| crystal | space group | case | functional | result | expt. |
|---|---|---|---|---|---|
| ordered In₀.₅Ga₀.₅N | P4̄m2 | - | GW (G₀W₀@PBE) | calculated band-gap energy 0.7 eV | In0.5Ga0.5N (alloy, wurtzite, P63mc): band gap 1.75 eV (film, 295 K, optical absorption) |
| LiGaAsCl | I212121 | +1% biaxial strain in the (010) plane | PBEsol | atomic volume 22 Å³/atom | - |
| Sr₄ScNbO₈ | C2/m | uniaxial strain ε = +0.5% along [010] | PET-OMAD-S (machine-learned potential) | atomic volume 14 Å³/atom | - |
| thallium carbonate | C2/m | biaxially strained by +1.5% in the (010) plane | PBEsol | effective mass of electrons 0.52 mₑ | - |